Simulation summary

Crystal	Symmetry	System	experiment	Theory	Remark	Result
CaSnO3	R-3	Ga substituting for Sn, 12.5% Ga	undoped CaSnO3 (R-3): band gap = 4.4 eV (powder, optical absorption)	PBEsol+D3	-	calculated largest spacing between adjacent energy levels near the Fermi level 3.046 eV; calculated HOMO-LUMO energy gap ΔE_HL 0.000 eV
Sn2Hf3S5Se5	P3m1, #156	neutral S-on-Sn antisite (SSn) (site 2 of 2), 45-atom cell	-	HSE06 hybrid DFT	-	calculated largest spacing between adjacent energy levels near the Fermi level 1.125 eV; calculated HOMO-LUMO energy gap ΔE_HL 1.125 eV
ferroelectric lithium tantalate	-	substitutional S impurity at the O site (SO), 1 in 24	undoped LiTaO3 (R3c): band gap = 4.8 eV (powder, UV-vis diffuse reflectance)	r2SCAN+D3(BJ)-ATM	doubtful: the cell isn't fully relaxed	calculated largest spacing between adjacent energy levels near the Fermi level 2.847 eV; calculated HOMO-LUMO energy gap ΔE_HL 2.847 eV
VTa2O6	P42/mnm, #136	substitutional Nb impurity at the Ta site (Nb_Ta), 1 in 8	-	HSE06 hybrid DFT	not the ground state	calculated largest spacing between adjacent energy levels near the Fermi level 1.326 eV; calculated HOMO-LUMO energy gap ΔE_HL 1.326 eV; total spin moment per cell 12 μ_B; largest atomic spin magnetic moment 2.340 μ_B
ordered W0.5Mo0.5Se2	R3m, #160	-	W0.5Mo0.5Se2 (monolayer, P63/mmc): optical gap = 1.65 eV (monolayer, 12 K, photoluminescence)	HSE06 hybrid DFT	-	calculated largest spacing between adjacent energy levels near the Fermi level 1.414 eV; calculated HOMO-LUMO energy gap ΔE_HL 1.414 eV
Al2BeSiN4	I-42m, #121	substitutional Cd impurity at the Al site (CdAl), 1 in 16	-	HSE06 hybrid DFT	-	calculated largest spacing between adjacent energy levels near the Fermi level 3.510 eV; total spin moment per cell 1 μ_B; largest atomic spin magnetic moment 0.131 μ_B
CuCsS4	P212121, #19	-	-	HSE06 hybrid DFT	-	calculated largest spacing between adjacent energy levels near the Fermi level 2.936 eV; calculated HOMO-LUMO energy gap ΔE_HL 2.936 eV
La2ZnO4	P-1	As substituting for O (site 4 of 4), 1 in 16	-	r2SCAN+D3(BJ)	doubtful	calculated largest spacing between adjacent energy levels near the Fermi level 1.343 eV